DFT results

Crystal & Space group & Case & Method & Mean atomic volume [Å^3/atom] & observed \\
\hline
ZrSn3S4Se4 & P3m1 & - & r2SCAN+D3(BJ) & 24.8 & - \\
Y2Sc2Se3S & Pm & -3% biaxial strain in the (001) plane & PBEsol & 20.1 & - \\
Cd$_{3}$AuCa & I4mm, #107 & - & HSE06 & 24.6 & - \\
AlGaZn$_{2}$Li & I$\bar{4}$m2, #119 & - & r2SCAN+SOC & 17.3 & - \\
GaInSTe & P$\bar{3}$m1, #164 & -0.5% biaxial strain in the (0001) plane & LDA & 26.7 & - \\
WHfS2Se2 & R3m & - & LDA & 19.6 & - \\
In$_{2}$B$_{3}$Sb$_{5}$ & R3m, #160 & - & PET-MAD-S 1.6 (machine-learned potential) & 24.2 & - \\
Au & Fm-3m & - & r2SCAN+rVV10 & 17.4 & volume 16.88 Å³/atom (293 K, diffraction) \\
Ti$_{2}$As$_{3}$S & P4mm, #99 & - & PBEsol & 16.3 & - \\
Sc2InN3 & P-3m1 & +1% uniaxial strain along [0001] & r²SCAN & 11.9 & - \\
GaInPAs & R3m, #160 & -1.5% biaxial strain in the (0001) plane & CHGNet 0.3.0 (machine-learned potential) & 24.5 & - \\
InZnPtBa & R3m, #160 & +1.5% uniaxial strain along [0001] & r2SCAN+SOC & 26.8 & - \\
BiTlAg$_{2}$Cl$_{6}$ & R3, #146 & - & r²SCAN & 28.4 & - \\
NbFr$_{2}$SeI$_{5}$ & I4mm, #107 & - & HSE06 & 45.6 & - \\
InBa$_{3}$N & Pm$\bar{3}$m, #221 & - & TM & 33.8 & - \\
palladinite (PdO) & - & +1% uniaxial strain along [001] & PBEsol & 12.4 & unstrained PdO (P42/mmc): volume 12.23 Å³/atom (diffraction) \\